Task: estimate the r²SCAN result for Zn2SnSiAs4 (I-42m) (at 0.5 GPa).
Answer: calculated energy band gap 0.40 eV

Task: estimate the HSE result for PTeSe (C2/m) (remark: doubtful).
Answer: calculated energy band gap 0.26 eV

Q: What does r²SCAN0 give for monoclinic ordered Y<sub>2</sub>GeBr<sub>1.5</sub>Cl<sub>0.5</sub> (No. 8)?
A: The calculated energy band gap is 1.23 eV.

Task: estimate the HSE result for monoclinic ordered PbSe<sub>1.5</sub>S<sub>0.5</sub> (No. 6).
Answer: calculated energy band gap 1.20 eV

Task: estimate the rVV10 result for trigonal In<sub>2</sub>Ca<sub>2</sub>S<sub>5</sub> (No. 164) ((0001) biaxial strain, ε = +1.6%).
Answer: calculated energy band gap 0.36 eV

Task: estimate the mBEEF result for tetragonal GaFe<sub>8</sub> (No. 139).
Answer: calculated energy band gap 0.00 eV

Q: What does HSE give for Al2NP (P3m1) (at 7.5 GPa)?
A: The calculated energy band gap is 0.35 eV.

Q: What does LDA give for Ta2VPt (P4/mmm)?
A: The calculated energy band gap is 0.00 eV.

Task: estimate the HSE result for trigonal ZnBeSe<sub>2</sub> (No. 156) (uniaxially strained by -1.5% along [0001]).
Answer: calculated energy band gap 3.51 eV

Q: What does HSE give for orthorhombic AgYSrSe<sub>3</sub> (No. 63)?
A: The calculated energy band gap is 2.15 eV.

Q: What does TASK give for MoP2 (C2/m) (+3% biaxial strain in the (001) plane)?
A: The calculated energy band gap is 0.00 eV.
Experimentally, unstrained MoP2 (orthorhombic Cmc21) has a band gap of 0 eV (metallic, no gap).

Task: estimate the HSE result for tetragonal Cu<sub>5</sub>Ag (No. 123) (uniaxially strained by -1.5% along [110]).
Answer: calculated energy band gap 0.00 eV

Q: What does HSEsol give for orthorhombic Ga<sub>2</sub>Ag<sub>2</sub>Y (No. 69)?
A: The calculated energy band gap is 0.00 eV.

Q: What does GGA-PBEsol give for orthorhombic Sn<sub>3</sub>Ir<sub>3</sub>Ru<sub>3</sub>In<sub>2</sub>Mg (No. 44)?
A: The calculated energy band gap is 0.00 eV.

Q: What does HSE give for cubic Zn<sub>4</sub>MoZr (No. 216) ((111) biaxial strain, ε = +1%)?
A: The calculated energy band gap is 0.00 eV.

Task: estimate the HSE result for orthorhombic ordered Zn<sub>0.75</sub>Cd<sub>0.25</sub>Se (No. 38).
Answer: calculated energy band gap 2.08 eV
In experiments on Zn0.75Cd0.25Se (alloy, F-43m), the band gap is 2.46 eV (film, 15 K, photoluminescence).